formula, symmetry, case, functional, remark, calculated band gap [eV], lab value
orthorhombic Zn2BeSe3, Cmc21, -, HSE, -, 3.22, -
BaV8O21, P-1, -, G0W0 with spin-orbit coupling, -, 2.48, -
tetragonal NaLiAl2Te4, I-4, -, an optimally tuned hybrid with spin-orbit coupling, -, 3.74, -
cubic Ba2HfZrO6, Fm-3m, -, G0W0 with spin-orbit coupling, -, 5.38, -
monoclinic CsGaTe2, C2/c, -, HSE, -, 2.13, -
CsPaS3, Pm-3m, -, r2SCAN+rVV10, -, 1.46, -
tetragonal Au2InAlS4, I-42m, -, r2SCAN+rVV10, -, 0.23, -
titanium dioxide(H), -, -, r²SCAN, -, 3.04, TiO2 (phase not stated): band gap 3.0 eV (298 K)
trigonal BaMgO2, P3121, -, HSE, -, 4.76, -
InAl4N5, Cmc21, -, HSE, -, 4.12, "Al0.8In0.2N (alloy, P63mc): band gap 4.44 eV (film, in the basal plane, 300 K, spectroscopic ellipsometry)"
triclinic PbGe7O16, P1, spin-unpolarized, HSE, -, 4.18, -
G-phase V6Ni16Si7, -, -, r²SCAN, -, 0.00, -
tetragonal Th3SnO7, P4/nmm, -, DD-r2SCANH with spin-orbit coupling, -, 3.40, -
monoclinic Mg5In2Ga4O8(PO4)4, C2/m, -, r²SCAN, -, 3.60, -
cubic Pt4Ge3, I-43d, -, r²SCAN, -, 0.00, -
ZrRu2, Fd-3m, -, r²SCAN, -, 0.00, "ZrRu2 (C14, P63/mmc): band gap 0 eV (a metal, no gap)"
Zn3W3O8, P63mc, -, HSE, -, 1.94, -
monoclinic rubidium calcium tantalate, P21/c, -, HSE, -, 4.27, -
trigonal Ba5SrMg2Si4O16, P3m1, -, r²SCAN, -, 5.68, -
double perovskite Sr2NdBiO6, -, -, r²SCAN, 4f levels left out, 2.57, -
LiMgOF, P4/mmm, -, r²SCAN, -, 6.28, -
tetragonal BaSrZnTeO6, P42/nnm, -, HSE, -, 3.01, -
cubic LiCu6O8, Fm-3m, -, r²SCAN, -, 0.00, -
vysotskite (palladium sulfide), P42/m, -, r2SCANh, -, 0.73, "band gap 1.6 eV (approximate, n-type)"
tetragonal ZnTeO4, I41md, -, HSE, -, 1.23, -
monoclinic lead(II) oxide, C2/c, -, HSE, -, 3.33, "PbO (α-PbO litharge, tetragonal, P4/nmm): band gap 1.92 eV"
W31N48, P-31m, -, r²SCAN, -, 0.00, -
tetragonal ScFePd2, I4/mmm, -, r²SCAN, -, 0.00, -
T′-La2PdO4, I4/mmm, -, HSE, -, 0.57, -
orthorhombic Ac4GaN5, Cmc21, -, HSE, -, 1.54, -
monoclinic Sc4Hf4C7, P2/m, -, r²SCAN, -, 0.00, -
triclinic Li4Mo3S5, P-1, -, HSE, -, 2.33, -